Calculated properties

Within GFN1-xTB (tight binding), B$_4$P$_2$AsSb in R3m (remark: without LO-TO splitting) is found to have a top zone-centre optical mode of 781 cm⁻¹.

the gold indium antimonide Au$_3$In$_3$Sb$_2$ in Pmm2 was studied in PBEsol, where its electronic DOS in a window of about ±0.2 eV centered on the Fermi energy equals 0.454 states/eV per atom.

AuAg$_3$ intermetallic in Pmmn (+2.4% [010] uniaxial strain, lateral dimensions fixed) was studied in revPBE+D3(BJ), where its computed E$_g$ equals 0.00 eV.

Within LDA, Ge2SbGaTe5 in P3m1 (-0.5% biaxial strain in the (0001) plane) is found to have an electronic DOS in a window of about ±0.2 eV centered on the Fermi energy of 0.305 states/eV per atom, a strain energy E$_s$ of 0.350 meV atom⁻¹ and a ⟨σ$_∥$⟩ (tension positive) of -0.362 GPa.

Within PBE+D3(BJ), the cadmium mercury zinc sulfide Cd$_2$HgZnS$_4$ in P3m1 (+1.6% biaxial strain parallel to (0001), zero out-of-plane strain) is found to have an effective mass of electrons of 0.09 m_0.

Measurements on InPO4 (Cmcm) find a bulk modulus of 97 GPa (powder, synchrotron XRD in a diamond anvil cell). Within PBEsol, indium phosphate (InPO$_4$) in P3$_1$21 is found to have a bulk modulus of 19 GPa.

GeSiAs$_2$O in Cc ((100) plane strained biaxially by -1.2%) was studied in PBEsol, where its effective mass of electrons equals 0.32 m_0.

In experiments on Fe (Im-3m), the bulk modulus is 167 GPa (298 K). iron (Fe) in Fm$\bar{3}$m was studied in LDA (remark: doubtful), where its bulk modulus equals 344 GPa.

Mo$_2$SeTe$_3$ in P3m1 (-1% [0001] uniaxial strain) was studied in rev-vdW-DF2, where its strain energy E$_s$ equals 0.449 meV atom⁻¹ and its σ$_{uniaxial}$ (tensile > 0) equals -0.510 GPa.

TiW$_2$AlCo$_8$ intermetallic in P3m1 was studied in rev-vdW-DF2, where its net magnetization equals 0.25 Bohr magnetons per atom.

the scandium indium nitride ScInN$_2$ in Pna2$_1$ was studied in LDA, where its computed minimum direct band gap equals 2.288 eV.

Within PBEsol, the hafnium zirconium oxide Hf$_3$ZrO$_8$ in P$\bar{4}$m2 (+3% biaxial strain parallel to (110), zero out-of-plane strain) is found to have an effective mass of electrons of 1.02 m_0.

spinel cadmium gallate in Fd$\bar{3}$m was studied in PBEsol, where its frequency of the lowest Γ-point optical mode (negative values denote imaginary frequencies) equals 129.6 cm⁻¹.

Within PBEsol, the lead hafnium zirconium oxide Pb$_2$HfZrO$_6$ in P4/mmm is found to have a volume per atom of 14.1 Å³/atom.

Ni$_2$WSn intermetallic in Fm$\bar{3}$m was studied in PBEsol, where its electronic DOS in a window of about ±0.2 eV centered on the Fermi energy equals 1.105 states/eV per atom and its mean magnitude of the group velocity on the Fermi surface equals 2.756 10⁵ m/s.

the indium aluminum nitride In$_5$Al$_3$N$_8$ in P3m1 (at the lattice parameters of Ga$_5$Al$_3$N$_8$) was studied in PBEsol, where its effective mass of electrons equals 0.19 m_0.

Pt$_4$GeSi in P$\bar{6}$m2 (at p = 2.5 GPa) was studied in PBE, where its electronic DOS in a window of about ±0.2 eV centered on the Fermi energy equals 0.468 states/eV per atom.

ScGe$_2$InTe$_5$ in P3m1 was studied in vdW-DF-cx, where its formation energy per atom equals -0.47 eV/atom.

Cd$_3$Bi$_2$S$_2$Cl$_8$ in C2/m was studied in PBE+D3(BJ), where its effective mass of electrons equals 0.79 m_0.

MnP-type nickel monosilicide (-3% biaxial strain parallel to (001), zero out-of-plane strain) was studied in rSCAN, where its electronic DOS in a window of about ±0.2 eV centered on the Fermi energy equals 0.268 states/eV per atom.

Measurements on unstrained Y2O3 (cubic, Ia-3) find a density of 5 g/cm³ (theoretical density, X-ray and pycnometer). A-type Y2O3 in P-3m1 (-2% biaxial strain in the (10-10) plane) was studied in PBEsol, where its lattice parameter c equals 5.667 Å, its mass per unit volume equals 5.740 g/cm3, its mean nearest-neighbour distance equals 2.245 Å, its shortest O nearest-neighbour distance equals 2.188 Å, its longest center-to-vertex distance in the O coordination polyhedron equals 2.648 Å and its strain component in the direction normal to (10$\bar{1}$0) equals 2.709 %.

the mercury zinc sulfide HgZn$_4$S$_5$ in R3m was studied in PW91, where its volume per atom equals 21.6 Å³/atom.

2H-NbS2 in P63/mmc (at 4 GPa) was studied in GFN1-xTB (tight binding), where its volume per atom equals 15.3 Å³/atom.

Within LDA, Sn$_3$Ge$_3$Si$_6$N$_{16}$ in P1 (-2.25% biaxial strain parallel to (010), zero out-of-plane strain) is found to have a computed minimum direct band gap of 2.955 eV.